HSE06, as a correction to r²SCAN+rVV10 predicts that a (100)-oriented surface of samarium rhodium oxide SmRhO3 (P21/m) (remark: about 1.7 eV less on a face of like energy; 4f levels left out) has a HSE06 ionisation potential (IP) of 5.49 eV and an electron affinity χ of the lowest-energy surface calculated with HSE06 of 2.93 eV.
DFT (r2SCAN) predicts that GeSi3H2Cl2 (Pm) has a ΔHf of -0.37 eV/atom.
DFT (r2SCAN) predicts that the cesium silver protactinium telluride CsAg2PaTe4 (C2/m) (elements: metals) (remark: another defect is cheaper) has an E_form of the lowest-energy stoichiometric antisite pair of 2.44 eV.
hybrid DFT (HSE06) gives TeSeO4 (Ima2) a calculated bandgap of 4.19 eV.
DFT (PBEsol) gives KHf2Ti2N5 (C2/m) an average volume per atom of 11.4 A^3/atom.
DFT (r2SCAN) predicts that the silver bismuth zirconium oxide AgBi16Zr15O56 (P1) (remark: the magnetic order is undecided) has a magnetization M of 0.01 μB/atom.
an estimate of Ce³⁺'s light (r²SCAN+U ΔSCF and a learned potential's force constants, scaled to measurement) gives the strontium lanthanum aluminum oxide Sr2LaAlO5 (Pbcm) an estimated photon energy of 5d → 4f emission from trivalent cerium of 2.57 eV.
DFT (r2SCAN) gives a (001)-oriented surface of Y-Sc-Ga compound YScGa4 (Imm2) a specific surface energy of 1.17 J/m².
DFT (r2SCAN) predicts that LiGdSi2N4 (Pca21) has a crystal density of 5.16 g/cm^3, an energy relative to competing phases of 33 meV/atom and a cohesive energy Ec of 5.66 eV/atom.
r²SCAN+rVV10 predicts that a (01-15)-oriented surface of Ca7Cd4Sb4Te5 (P-3m1) has an ionization energy of 4.05 eV.
DFT (r2SCAN) predicts that the silver indium oxide Ag3In4O8 (R-3m) has an average volume per atom of 15.6 A^3/atom.
r²SCAN+U gives a neutral O vacancy (V_O) in manganese scandium aluminum oxide Mn2Sc3AlO8 (P4332) (O-rich) a formation enthalpy of 6.71 eV.
DFT (r2SCAN) predicts that a (100)-oriented surface of half-Heusler titanium nickel tin (F-43m) (no spin) has a specific surface energy of 2.04 J/m².
hybrid DFT (HSE06) gives NdInSbN (P63mc) a ΔHf of -0.68 eV/atom.
DFT (r2SCAN) gives RbSr4GdAg6(AsO4)6 (P-1) (remark: the magnetic order is undecided) a maximum magnetic moment on an individual atom of 6.85 μB, a net magnetization of 0.13 T and an energy by which FM order is favored over the best competing order of 0.0 meV per magnetic atom.
r²SCAN0 gives Lu5CdSc5SiO18 (Pc) an average volume per atom of 12.4 A^3/atom.